crystal & space group & system & functional & remark & result & experimental value \\
\hline
CuAl2-type AgIn$_2$ & - & under 1 GPa pressure & GGA-PBEsol & without LO-TO splitting & highest zone-center phonon frequency 179 cm-1 & - \\
CO2 & P42/mnm & at 4 GPa & DFT-LDA & without LO-TO splitting & highest zone-center phonon frequency 2395 cm-1 & CO2 (alpha-CO2 (cubic), Pa-3): highest zone-centre phonon 2344 cm⁻¹ (film, 65 K, infrared transmission spectroscopy) \\
ordered Rb$_3$Au$_2$Br$_{0.5}$Cl$_{0.5}$ & I4/mmm & - & r2SCAN meta-GGA & - & mean electron effective mass 0.35 m_e & - \\
CdZn$_5$STe$_3$Se$_2$ & Cm & - & GGA-PBEsol & - & hole mass (harmonic mean over directions) 0.241 m_e; shear modulus (Hill average) 23.40 GPa; Young's modulus (Hill average) 61.48 GPa; highest zone-centre vibration of the computed cell 301.4 cm⁻¹; energy of mixing from CdZn5SSe5 and CdZn5STe5 in the Cm structure 12.93 meV/atom; Poisson's ratio (Hill average) 0.314 & - \\
MgZnO2 & P-4m2 & +2% biaxial strain in the (001) plane & r2SCAN meta-GGA & - & strain normal to the (001) plane -3.272 % & - \\
IrPdNi2Ge2 & P4mm & - & MACE-MPA-0 (machine-learned potential) & - & shear modulus (Hill average) 35.98 GPa; Young's modulus (Hill average) 101.3 GPa; elastic constant C11 209.1 GPa; elastic constant C12 184.0 GPa; elastic constant C13 141.1 GPa; elastic constant C33 303.5 GPa & - \\
Nb3VS10 & Pm & - & rVV10 & doubtful: the gap is so narrow that the bands may be inverted & mean electron effective mass 0.38 m_e & - \\
TiTaGaC & P$\bar{3}$m1 & under biaxial strain of +3% in the (0001) plane, other dimensions fixed & GAM & - & density of states within about 0.2 eV of the Fermi level 0.306 states/eV per atom; energy relative to the unstrained cell 29.27 meV/atom; mean in-plane stress, positive in tension 11.05 GPa & - \\
ordered Y$_2$Al$_{0.5}$Ga$_{0.5}$N$_3$ & C2/m & - & r2SCAN+D3(BJ) & - & volume 12.8 Å³/atom & - \\
Hf2ZrVZn2Ga2 & C222 & - & GGA-PBEsol & - & longitudinal speed of sound in a polycrystal 4.616 km/s; transverse speed of sound in a polycrystal 2.465 km/s; elastic Debye temperature 321.8 K & - \\
Sr2Ca2Ru4SiGe3 & I4mm & - & r2SCAN meta-GGA & - & lattice constant a 6.129 Å; lattice constant c 13.91 Å; density 5.756 g/cm³; mean distance to the nearest neighbour 2.638 Å; shortest distance from Ca to its first shell of neighbours 2.980 Å; longest distance from Ca to its first shell of neighbours 3.675 Å & - \\
CaMo$_2$O$_5$ & P2$_1$/m & biaxially strained by -1.5% in the (100) plane & HSE06 hybrid DFT & - & volume 12.7 Å³/atom & - \\
Ga2AlP3 & I-4m2 & - & r2SCAN meta-GGA & - & theoretical smallest direct gap 2.084 eV & - \\
Ag$_3$CuIn$_2$ & Pm & - & r2SCAN meta-GGA & - & volume 17.9 Å³/atom & - \\
Ruddlesden-Popper K$_3$Zn$_2$F$_7$ & - & - & GGA-PBEsol & - & static dielectric constant 8.9 & - \\
CaPdAuGa$_2$ & I$\bar{4}$m2 & - & GGA-PBEsol & - & density of states within about 0.2 eV of the Fermi level 0.456 states/eV per atom; Drude plasma energy (mean over directions) 5.901 eV; Drude plasma energy (in the basal plane) 6.043 eV; Drude plasma energy (along c) 5.608 eV; resistivity times mean free path, ρλ (mean over directions) 10.97 10⁻¹⁶ Ω m²; resistivity times mean free path, ρλ (in the basal plane) 10.17 10⁻¹⁶ Ω m² & - \\
CaCdAl8O14 & C2 & - & HSE06 hybrid DFT & doubtful & hole mass (harmonic mean over directions) 1.549 m_e & - \\
Na2AcScSe4 & P2/m & - & r2SCAN+SOC & - & theoretical smallest direct gap 1.891 eV & - \\
niobium(III) nitride & Cm & - & r2SCAN meta-GGA & - & density 7.430 g/cm³; mean distance to the nearest neighbour 2.088 Å; lattice constant a 7.082 Å; lattice constant b 3.035 Å; lattice constant c 4.455 Å; β of the conventional cell 93.47 ° & NbN (fcc, Fm-3m): density 8.4 g/cm³ (298 K) \\
Ag$_2$Cu$_3$In & P$\bar{6}$2m & - & PET-MAD-S 1.6 (machine-learned potential) & - & volume 15.2 Å³/atom & - \\
LaSc$_2$Ga$_3$ & P4/mmm & - & GGA-PBEsol & - & lowest optical phonon at the zone centre (negative if imaginary) 79.01 cm⁻¹ & - \\
PbSi3CGe3 & Amm2 & - & r2SCAN meta-GGA & without LO-TO splitting & highest zone-center phonon frequency 610 cm-1 & - \\
CdI2-type nickel(IV) oxide & - & -1.6% axial strain in the [1$\bar{1}$00] direction & r2SCAN+D3(BJ) & - & volume 9.7 Å³/atom & - \\
ordered In$_{0.75}$Al$_{0.25}$As & P3m1 & at the lattice parameters of In$_3$AlP$_4$ & r2SCAN meta-GGA & - & mean distance to the nearest neighbour 2.487 Å; mean distance from the As site to its 4 nearest neighbours 2.513 Å & - \\
YNiAuZn & R3m & - & r2SCAN meta-GGA & - & lowest optical phonon at the zone centre (negative if imaginary) 91.27 cm⁻¹ & - \\
WAgPtNi & I-4m2 & on the lattice of WRhPtNi & DFT-LDA & - & net magnetic moment 0.00 μB/atom & - \\
MgNb$_2$Ni$_3$ & P4/mmm & biaxially strained by +1.6% in the (001) plane & GGA-PBEsol & - & density of states within about 0.2 eV of the Fermi level 0.780 states/eV per atom; energy relative to the unstrained cell 4.962 meV/atom; mean in-plane stress, positive in tension 3.205 GPa & - \\
ordered Sn$_{0.5}$Ge$_{0.5}$ & Pmma & under 4 GPa pressure & r2SCAN meta-GGA & - & lattice constant a 4.212 Å; lattice constant b 4.249 Å; lattice constant c 6.045 Å; density 5.873 g/cm³; mean distance to the nearest neighbour 2.541 Å; shortest distance from Sn to its first shell of neighbours 2.598 Å & - \\
WAlSe$_4$ & C2/m & - & GGA-PBEsol & - & volume 20.7 Å³/atom & - \\
ScAlN2 & P-4m2 & - & SCAN & - & theoretical smallest direct gap 3.351 eV & - \\
AlB$_4$P$_3$As$_2$ & R3m & under 6 GPa pressure & HSE06 hybrid DFT & - & theoretical smallest direct gap 2.373 eV & - \\
WVSiGe$_3$ & Amm2 & - & PET-OMAD-S (machine-learned potential) & - & volume 14.2 Å³/atom & - \\